Simulation summary

CsCl-type PdAl, +1% equibiaxial strain in (110), other strain components zero
functional: DFT-PBEsol
remark: without LO-TO splitting
top zone-centre optical mode: 234 cm^-1

anti-CdCl2-type Cs2O in R-3m, -2.25% biaxial strain in the (0001) plane, other dimensions held
functional: DFT-PBEsol
remark: without LO-TO splitting
top zone-centre optical mode: 302 cm^-1

MoS2, sheet, +3% uniaxial strain along a shortest lattice vector, other dimensions held
functional: non-SCC DFTB+LJ (tight binding)
remark: without LO-TO splitting
top zone-centre optical mode: 713 cm^-1

Cd2HgSe3 in I-4m2
functional: Stillinger-Weber (force field)
remark: without LO-TO splitting
top zone-centre optical mode: 252 cm^-1

tin(IV) sulfide in I-42d
functional: DFT (LDA)
remark: without LO-TO splitting
top zone-centre optical mode: 346 cm^-1
experiment: SnS2 (P-3m1): highest zone-centre phonon 339 cm⁻¹ (single crystal, room-temperature far-infrared reflectivity)

Mg4CGe in P4/mmm
functional: SevenNet-l3i5 (machine-learned potential)
remark: without LO-TO splitting
top zone-centre optical mode: 341 cm^-1

rhenium trioxide in P6_322, -3% (0001) biaxial strain
functional: MACE-MPA-0 (machine-learned potential)
remark: without LO-TO splitting
top zone-centre optical mode: 826 cm^-1

A7 antimony, -2.4% (0001) biaxial strain
functional: DFT-PBEsol
remark: without LO-TO splitting
top zone-centre optical mode: 134 cm^-1
experiment: unstrained Sb (rhombohedral beta-phase (grey arsenic type), R-3m): highest zone-centre phonon 149.2 cm⁻¹ (Raman spectroscopy)

CaFeCoP2 in I-4m2
functional: PET-OMat-S (machine-learned potential)
remark: without LO-TO splitting
top zone-centre optical mode: 390 cm^-1

ordered NiSi0.25Ge0.75 in Cm
functional: MACE-MPA-0 (machine-learned potential)
remark: without LO-TO splitting
top zone-centre optical mode: 342 cm^-1

ordered Sr0.5Ca0.5F2 in R-3m
functional: DFT-PBE
remark: without LO-TO splitting
top zone-centre optical mode: 312 cm^-1

lanthanum tantalate in Pmn2_1
functional: DFT-PBEsol
remark: without LO-TO splitting
top zone-centre optical mode: 923 cm^-1
experiment: LaTaO4 (P21/c): highest zone-centre phonon 832 cm⁻¹ (polycrystal, 97.5% dense, infrared reflectivity fit)